{"compound": "AgZnVSO₃", "space_group": "P1, No. 1", "method": "MACE-MPA-0 (machine-learned potential)", "remark": "without LO-TO splitting", "top zone-centre optical mode [cm⁻¹]": 821}
{"compound": "27R-SiC", "space_group": "R3m", "system": "-0.8% biaxial strain in the (0001) plane", "method": "PBEsol", "remark": "without LO-TO splitting", "top zone-centre optical mode [cm⁻¹]": 949, "lab value": "unstrained SiC (3-layer polytype, F-43m): highest zone-centre phonon 795 cm⁻¹ (Raman)"}